r2SCAN+rVV10 run on CdCN2 (R-3m) finished: shear modulus G = 21 GPa, Young modulus = 59 GPa
r²SCAN run on tetragonal Ti4MoN4 (I4/m) finished: shear modulus G = 177 GPa, Young modulus = 437 GPa
r²SCAN run on Ti2AlC MAX phase finished: shear modulus G = 124 GPa, Young modulus = 289 GPa [observed: shear modulus = 116 GPa (ceramic), Young's modulus = 277 GPa (polycrystal, ultrasonic speeds of sound)]
r²SCAN run on orthorhombic CaLaSi2 (Pmmn) finished: shear modulus G = 44 GPa, Young modulus = 108 GPa